First-principles data

Calculations on FeNiSe2 (iron nickel selenide) [P-3m1, No. 164] with MACE-MPA-0 (machine-learned potential) yield an enthalpy of formation of -0.16 eV/atom.
Calculations on TaNbS5 (tantalum niobium sulfide) [Pm, No. 6] with DFT (PBE) yield a computed E_gap of 0.00 eV.
With WC, we obtain for the Mo-Ir compound MoIr [R-3m, No. 166] an average DOS within approximately ±0.2 eV of the Fermi level of 0.815 states/eV per atom and a mean carrier speed at the Fermi energy of 6.286 10⁵ m/s.
Calculations on ordered Ta0.5Nb0.5C [P-6m2, No. 187] with DFT (PBEsol) yield an a-axis lattice constant of 3.025 Å, a c-axis lattice parameter of 5.710 Å, a mass per unit volume of 10.93 g/cc, an average nearest-neighbor distance ⟨d_NN⟩ of 2.255 Å, a minimum first-shell coordination distance d_min of C of 2.254 Å and a maximum first-shell C–neighbour separation r_max of 2.258 Å.
With DFT (r2SCAN), we obtain for wurtzite gallium phosphide an elastic tensor component C33 of 198.8 GPa, an elastic tensor component C44 of 45.28 GPa, an isotropic Poisson ratio (VRH) of 0.246, an empirical Vickers hardness estimate of 8.350 GPa, a longitudinal acoustic velocity (polycrystalline average) of 6.350 km/s and a transverse sound velocity v_t of the polycrystalline aggregate of 3.687 km/s. Measurements on GaP (F-43m) find a Poisson's ratio of 0.305 (298 K), a longitudinal speed of sound of 6.32 km/s (298 K) and a transverse speed of sound of 3.75 km/s. Measurements on GaP (sphalerite, F-43m) find a Knoop hardness of 945 kgf/mm² (25 g load).
Calculations on LuNi2Si2 (lutetium nickel silicide) [I4/mmm, No. 139] ((001) plane strained biaxially by -3%) with rSCAN yield an average DOS within approximately ±0.2 eV of the Fermi level of 0.690 states/eV per atom.
Calculations on ordered PdIrGe0.5Si1.5 [Pm, No. 6] with PET-OMat-S (machine-learned potential) yield an enthalpy of formation of -0.57 eV/atom.
With DFT (PBEsol), we obtain for zirconium(IV) nitride [I-43d, No. 220] an enthalpy of formation of -1.46 eV/atom.
With DFT (LDA), we obtain for cubic aluminum antimonide a Voigt–Reuss–Hill shear modulus of 30.53 GPa, a Young's modulus (Voigt–Reuss–Hill average) of 77.54 GPa, an elastic tensor component C11 of 84.22 GPa, an elastic tensor component C12 of 42.08 GPa and an elastic tensor component C44 of 39.15 GPa. In the lab, it shows a shear modulus of 31.9 GPa, a Young's modulus of 79.4 GPa (zincblende, isotropic polycrystal average), a C11 of 88.34 GPa (zinc blende, 296 K, ultrasound), a C12 of 43.41 GPa (single crystal, 298 K) and a C44 of 40.76 GPa (zinc blende, 300 K).
Calculations on B20 ruthenium monosilicide with DFT (LDA) yield an average volume per atom of 12.8 Å³/atom.
Calculations on the Zr-Ti compound ZrTi2 [P6/mmm, No. 191] with DFT (r2SCAN) yield an average DOS within approximately ±0.2 eV of the Fermi level of 0.952 states/eV per atom and a mean carrier speed at the Fermi energy of 2.513 10⁵ m/s.
With PW91, we obtain for HfSi3C2Ge2 [P3m1, No. 156] (under an applied pressure of 16 GPa) an average DOS within approximately ±0.2 eV of the Fermi level of 0.246 states/eV per atom.